Computed values

Formula	Symmetry	Case	Functional	Remark	Result	observed
GaAl4P2Sb3	Cm	As incorporated on the P sublattice (site 1 of 2), substituted fraction x = 1/6	PBEsol	-	a-axis lattice constant 7.211 angstrom; b 4.165 angstrom; lattice constant c 17.20 angstrom; avg. dopant–NN distance (4 neighbors) 2.530 angstrom; volumetric strain based on volume per atom 0.721 %	-
WMoS4	Cm	sheet, 2 layers	PET-OMAD-S+D3(BJ) (machine-learned potential)	-	cleavage energy 0.94 J/m2	-
CsFe2SiAs (100)	I4mm	film thickness 7.3 Å	PBE	-	magnetic moment per atom 0.74 μB/atom	-
SnPtSe4	Imma	-	PBE	without LO-TO splitting	ω_max(Γ) 220 1/cm	-
HgZn2Te3	P3m1	(11-20) surface, 8.8 Å film	PET-OMat-S+D3(BJ) (machine-learned potential)	-	surface formation energy 0.35 J/m2	-
CdGeBi2	P-4m2	Sn incorporated on the Bi sublattice, x_Sn = 25%	LDA	-	lattice constant c 5.823 angstrom; avg. dopant–NN distance (4 neighbors) 2.968 angstrom; volumetric strain based on volume per atom -2.848 %	-
Ni3Al4 (001)	C2/m	film thickness 13.6 Å	PBEsol	-	surface formation energy 1.62 J/m2	-
Ba2SiGeO6	P21	-	MACE-MPA-0 (machine-learned potential)	-	G_VRH 26.16 GPa; aggregate Young's modulus Y (VRH) 67.04 GPa; highest zone-center phonon frequency of the computed cell 955.8 1/cm; ΔE_mix vs. P212121 BaGeO3 and P212121 BaSiO3 2.497 meV atom⁻¹; Poisson's ratio (Voigt–Reuss–Hill average) 0.281; longitudinal wave speed c_L in a polycrystal 4.361 km/s	-
Mn2GaSi (100)	Pmn21	film thickness 7.7 Å	LDA	-	D(E) averaged from about 0.2 eV below to about 0.2 eV above E_F 0.683 states/eV per atom; near-E_F spin polarization -46.51 %; maximum local spin moment 2.977 Bohr magnetons	-
NbVO5	Cm	-	r2SCAN	-	a-axis lattice constant 12.28 angstrom; b 3.703 angstrom; lattice constant c 4.037 angstrom	-
MnFe6Co	P4/mmm	Ir incorporated on the Co sublattice, substituted fraction x = 1/4	PBE	-	D(E) averaged from about 0.4 eV below to about 0.4 eV above E_F 0.963 states/eV per atom; near-E_F spin polarization 24.77 %; total magnetic moment per cell 65.97 Bohr magnetons; maximum local spin moment 2.409 Bohr magnetons	-
SrAg2Sn2	I4/mmm	-	LDA	-	a-axis lattice constant 4.610 angstrom; lattice constant c 11.30 angstrom	a = 4.67, c = 11.73 Å (single crystal, single-crystal X-ray diffraction)
Ba2Bi2O2Se3 (010)	C2/m	film thickness 4.2 Å	SevenNet-l3i5 (machine-learned potential)	-	surface formation energy 0.31 J/m2	-
SnBiSbTe4	R3m	-	rev-vdW-DF2	-	cell volume per atom 33.4 Å³ per atom	-
Pb5S4Se	C2/m	(010) surface, 6.4 Å film	PBE	-	E_vac − E_VBM 4.42 eV	-
InGaPAs (11-20)	R3m	film thickness 6.1 Å	HSE06	-	computed E_g^dir 1.138 eV	-
Fe2Te3S	Pm	-	PBE	doubtful: it includes the strain energy of another functional's geometry	formation enthalpy -0.18 eV per atom	-
potassium iodide	Immm	Te incorporated on the I sublattice, 25% Te doping, -2.25% biaxial strain in the (110) plane	PBEsol	-	a-axis lattice constant 4.849 angstrom; b 5.091 angstrom; lattice constant c 6.857 angstrom; avg. dopant–NN distance (6 neighbors) 3.495 angstrom; volumetric strain based on volume per atom 0.709 %	-
Pd2TeSe2S	-	nanosheet	PBEsol	doubtful	EA 4.11 eV	-
dhcp cobalt metal	-	-	AM05	-	magnetic moment per atom 1.57 μB/atom	Co (close-packed): saturation moment per atom = 1.7 μB
aluminium arsenide	-	(110)-oriented film, approximately 14 Å thick	LDA	-	computed band gap 0.83 eV	-
AuAg3 (0001)	P63/mmc	film thickness 7.1 Å	LDA	-	vacuum work function 5.14 eV	-
Tl6Sb5Bi	P-4m2	Cd substituting for Tl (site 2 of 3), 1 in 12	PBE	-	a-axis lattice constant 4.807 angstrom; lattice constant c 20.43 angstrom; avg. dopant–NN distance (4 neighbors) 2.856 angstrom; volumetric strain based on volume per atom -1.254 %	-
RuNiCu (110)	I4mm	film thickness 7.3 Å	r2SCAN	doubtful: it includes the strain energy of another functional's geometry	surface formation energy 2.26 J/m2	-
LaYTa2O8	C2	-	PBEsol	-	cell volume per atom 12.8 Å³ per atom	-
monoclinic AlNbO4	C2/m	(001) surface, 6.2 Å film	PET-OMat-S (machine-learned potential)	-	surface formation energy 0.66 J/m2	-
3C-carborundum (110)	F-43m	12.3-Å-thick slab passivated with hydrogen	rVV10	-	computed band gap 2.00 eV	bulk SiC (3C, F-43m): band gap = 2.2 eV (bulk)
SrAl2Si2 (10-11)	P-3m1	film thickness 9.7 Å	PBEsol	-	mean nearest-neighbour (NN) spacing 2.597 angstrom; height difference between the highest and lowest nuclei in the film 7.557 angstrom; minimum interatomic distance 2.393 angstrom	-
Si5GeN8	Pm	-	revPBE+D3(BJ)	-	computed max. energy gap near E_F 4.058 eV; computed highest occupied to lowest unoccupied eigenvalue gap 4.058 eV	-
4H hexagonal metallic silver (0001)	-	film thickness 4.8 Å	PBEsol	doubtful	D(E) averaged from about 0.2 eV below to about 0.2 eV above E_F 0.301 states/eV per atom	-
MnGa4	R-3m	Ge substituting for Ga, 1 in 24	PET-OMat-S (machine-learned potential)	-	substitution energy 0.56 eV	-
Ti2PdZn	P4mm	-	PBE	-	bulk elastic modulus 132 GPa	-